TcTi3Zn2 (space group P4/mmm) | r²SCAN | formation energy: -0.39 eV atom⁻¹
Ca2Ge7Pt12 (space group P-3) | r²SCAN | formation energy: -0.64 eV atom⁻¹
Sr2AuGa (space group Amm2) | r²SCAN | formation energy: -0.60 eV atom⁻¹
Tl2CrZr2S6 (space group C2/m) | r²SCAN | formation energy: -1.29 eV atom⁻¹
GaOSTl (space group Pca21) | r²SCAN+rVV10 | formation energy: -1.22 eV atom⁻¹
Ga2HfMo2 (space group P4/mbm) | r²SCAN | formation energy: -0.29 eV atom⁻¹
Ba2HIO6 (space group Cm) | r²SCAN | formation energy: -1.76 eV atom⁻¹
Hf2Ru3Sc (space group P-3m1) | r²SCAN | formation energy: -0.82 eV atom⁻¹
CaRh6Se8 (space group R-3) | r²SCAN | formation energy: -0.60 eV atom⁻¹
Rh2S2Y7 (space group Imm2) | r²SCAN | formation energy: -1.13 eV atom⁻¹
CoHfRhSc (space group F-43m) | r²SCAN | formation energy: -0.68 eV atom⁻¹
Hf4Co2AsP (space group Pm) | r²SCAN | formation energy: -0.83 eV atom⁻¹
tetragonal Mo5Si3 (space group I4/mcm) | r²SCAN | formation energy: -0.40 eV atom⁻¹ [experiment: formation enthalpy = -285 kJ/mol, or -0.369 eV/atom (298 K)]
GeMgRh2 (space group Fm-3m) | r²SCAN | formation energy: -0.64 eV atom⁻¹
MgPdAuGa (space group Pmmm) | r²SCAN | formation energy: -0.53 eV atom⁻¹
GaGe2Rh (space group Cmcm) | r²SCAN | formation energy: -0.23 eV atom⁻¹
Pt2Ga2O7 (space group Fd-3m) | r²SCAN | formation energy: -1.18 eV atom⁻¹
La4As2TeS (space group Imma) | r²SCAN+rVV10 | formation energy: -2.01 eV atom⁻¹
monoclinic penkvilksite (Na2TiSi4O11·2H2O) | r²SCAN | formation energy: -2.48 eV atom⁻¹
Cr3O24P6W (space group P1) | r²SCAN+U | formation energy: -2.28 eV atom⁻¹
Cs2PuBr6 (space group Fm-3m) | r²SCAN+rVV10 | formation energy: -1.89 eV atom⁻¹ [experiment: formation enthalpy = -1698 kJ/mol, or -1.955 eV/atom (298.15 K, selected value of the NEA critical review)]
Al3La2Mn (space group R-3m) | r²SCAN | formation energy: -0.45 eV atom⁻¹
TaNbCrMn (space group P4mm) | r²SCAN | formation energy: 0.03 eV atom⁻¹
S6Sb2V3 (space group P63/mcm) | r²SCAN | formation energy: -0.85 eV atom⁻¹
CCu3Ti3 (space group Fd-3m) | r²SCAN | formation energy: -0.39 eV atom⁻¹
Al2Sn2Sr3 (space group Immm) | r²SCAN | formation energy: -0.62 eV atom⁻¹
CeRhH (space group Cmc21) | r²SCAN | formation energy: -0.68 eV atom⁻¹
sanguite (Cl3CuK) | r²SCAN+rVV10 | formation energy: -1.40 eV atom⁻¹ [experiment: formation enthalpy = -667 kJ/mol (single crystal, 298.15 K)]
BaNi2Si2 (space group Cmcm) | r²SCAN | formation energy: -0.59 eV atom⁻¹
Pd5Sb3Sr2 (space group Ibam) | r²SCAN | formation energy: -0.76 eV atom⁻¹
Tl2HgTeSe (space group P21/m) | r²SCAN+rVV10 | formation energy: -0.32 eV atom⁻¹
PtSn5 (space group I4/mcm) | r²SCAN | formation energy: -0.05 eV atom⁻¹